{"compound": "RbB2NbO6", "space_group": "R-3", "system": "in the unit cell of KB2NbO6", "method": "DD-r2SCANH", "theoretical VBM–CBM gap [eV]": 5.60}
{"compound": "ZrNbSi", "space_group": "Ima2", "system": "in the unit cell of ZrWSi", "method": "HSE", "theoretical VBM–CBM gap [eV]": 0.00}
{"compound": "V2Sn", "space_group": "I4/mmm", "system": "+2% biaxial strain in the (100) plane, other dimensions held", "method": "HSE", "theoretical VBM–CBM gap [eV]": 0.00}
{"compound": "LiAgTe", "space_group": "P-6m2", "method": "HSE", "theoretical VBM–CBM gap [eV]": 0.63}
{"compound": "V4ZnC2Sb", "space_group": "P-6m2", "method": "PBEsol+DMFT", "theoretical VBM–CBM gap [eV]": 0.00}
{"compound": "cubic indium monophosphide", "space_group": "F-43m", "system": "-2.25% (110) biaxial strain", "method": "LDA (VWN)", "theoretical VBM–CBM gap [eV]": 0.39, "observed": "unstrained InP (zinc blende, F-43m): band gap = 1.34 eV (300 K)"}
{"compound": "Mg2HgZn2Se5", "space_group": "R3m", "system": "+3% uniaxial strain along [11-20]", "method": "HSE", "theoretical VBM–CBM gap [eV]": 1.39}
{"compound": "Cu2SnBr6", "space_group": "R-3", "method": "HSE06+D3", "theoretical VBM–CBM gap [eV]": 1.62}
{"compound": "Rb2PdCl2FBr", "space_group": "Amm2", "method": "DD-RSH-CAM", "theoretical VBM–CBM gap [eV]": 5.89}
{"compound": "Sr2TiNbO6", "space_group": "I4/m", "system": "+3% [110] uniaxial strain", "method": "HSEsol", "theoretical VBM–CBM gap [eV]": 0.00}
{"compound": "CsRb2InCl4", "space_group": "P2/m", "method": "HSE", "theoretical VBM–CBM gap [eV]": 4.40}
{"compound": "BiGaTeO6", "space_group": "P312", "method": "GGA-PBEsol", "theoretical VBM–CBM gap [eV]": 2.22, "observed": "band gap = 3.49 eV (298 K, UV-vis diffuse reflectance)"}
{"compound": "Mg2Cd3S5", "space_group": "R3m", "method": "mTASK", "theoretical VBM–CBM gap [eV]": 3.61}
{"compound": "In4AlP5", "space_group": "I-4", "method": "evGW0@r2SCAN", "theoretical VBM–CBM gap [eV]": 1.90, "observed": "Al0.2In0.8P (P63mc): band gap = 1.8 eV (nanostructure, 300 K, broad cathodoluminescence peak assigned to the shell)"}
{"compound": "YNiB2", "space_group": "Amm2", "method": "r²SCAN", "theoretical VBM–CBM gap [eV]": 0.00}
{"compound": "cubic germanium(II) telluride", "method": "HSE", "theoretical VBM–CBM gap [eV]": 0.48, "observed": "GeTe (amorphous): optical gap = 0.52 eV (298 K, photon energy where absorption coefficient is 100 cm-1)"}
{"compound": "KBa2PO", "space_group": "P4/mmm", "method": "mBJ", "theoretical VBM–CBM gap [eV]": 1.28}
{"compound": "Y3PtZn2", "space_group": "P-3m1", "method": "HSE", "theoretical VBM–CBM gap [eV]": 0.00}
{"compound": "Ga2Al3P5", "space_group": "I-4m2", "method": "LDA", "theoretical VBM–CBM gap [eV]": 1.38}
{"compound": "LuZrF6", "space_group": "Fm-3m", "method": "HSE", "theoretical VBM–CBM gap [eV]": 0.00}
{"compound": "Ag2ZnSiSSe3", "space_group": "Cm", "method": "DD-r2SCANH", "theoretical VBM–CBM gap [eV]": 1.82}
{"compound": "YCd2SbO6", "space_group": "R3", "system": "+1.5% shear, axes [0001] and [11-20]", "method": "LDA", "theoretical VBM–CBM gap [eV]": 1.81}
{"compound": "Cs2NaRhCl6", "space_group": "P-3m1", "method": "DD-RSH-CAM", "theoretical VBM–CBM gap [eV]": 6.27}
{"compound": "NbV2CN2", "space_group": "Amm2", "system": "in the unit cell of NbMo2CN2", "method": "HSE", "theoretical VBM–CBM gap [eV]": 0.00}